Simulation summary

We ran DFT-PBEsol on 24R-zinc sulphide (R3m) and found that its computed smallest direct gap is 2.394 eV. Measurements on ZnS (cubic, F-43m) find a band gap of 3.68 eV (298 K).
We ran DFT-PBE on L10 MnGa (P4/mmm) (at 9 GPa) and found that its change in volume is -5.504 %.
We ran DFT (LDA) on trigonal GST-225 and found that its lowest optical phonon at the zone centre (negative if imaginary) is -28.75 cm⁻¹.
We ran HSE06@PBE on Sr2SnZrO6 (Amm2) and found that its computed smallest direct gap is 4.401 eV.
We ran PBE+D3 on BP (boron phosphide) (R-3m) and found that its shear modulus (Hill average) is 163.1 GPa, its Young's modulus (Hill average) is 366.2 GPa, its elastic constant C11 is 404.1 GPa, its elastic constant C12 is 59.82 GPa and its elastic constant C13 is 31.64 GPa. Experimentally, BP (F-43m) has a shear modulus of 157 GPa (polycrystal, derived from nanoindentation modulus and X-ray bulk modulus) and a Young's modulus of 324 GPa.
We ran SevenNet-l3i5 (machine-learned potential) on VFe2Sn (I4/mmm) (+0.5% biaxial strain parallel to (100)) (remark: doubtful) and found that its energy relative to the unstrained cell is 0.216 meV/atom and its mean in-plane stress, positive in tension is 0.520 GPa.
When SnSi3Ge4 (Cm) (+1.5% biaxial strain parallel to (100)) is calculated with DFT (r2SCAN), the density of states within about 0.2 eV of the Fermi level is 0.018 states/eV per atom, the energy relative to the unstrained cell is 5.725 meV/atom and the mean in-plane stress, positive in tension is 2.587 GPa.
When PbSi4C5 (I-4m2) is calculated with BLYP (remark: doubtful), the hole mass (harmonic mean over directions) is 0.844 m_e.
We ran DFT (LDA) on Si4GeSn3 (P2) and found that its volume is 24.4 Å³/atom.
When Cu6SnSi (Pmm2) is calculated with AM05, the density of states within about 0.2 eV of the Fermi level is 0.237 states/eV per atom.
We ran GW (G0W0 from PBE) on thortveitite-type zinc pyrovanadate (-3.6% uniaxial strain parallel to [100]) and found that its computed smallest direct gap is 3.724 eV.
When MgZnF4 (Cmmm) (-2.25% biaxial strain parallel to (001)) is calculated with GW (G0W0 from PBE), the computed band gap is 9.07 eV.
We ran DFT (LDA) on TiSnZrSe6 (Cm) (same cell size and shape as TiSnPtSe6) and found that its density of states within about 0.2 eV of the Fermi level is 0.256 states/eV per atom.
When NaGeVO5 (C2/c) is calculated with PBE+U, the lattice constant a is 6.731 Å, the lattice constant b is 8.849 Å, the lattice constant c is 7.166 Å and the β of the conventional cell is 114.9 °.
When Sn3SiO8 (P2/m) is calculated with DFT-PBE, the volume is 11.4 Å³/atom.
We ran r2SCAN+D3(BJ)-ATM on SiSn (P63mc) and found that its bulk modulus is 65 GPa.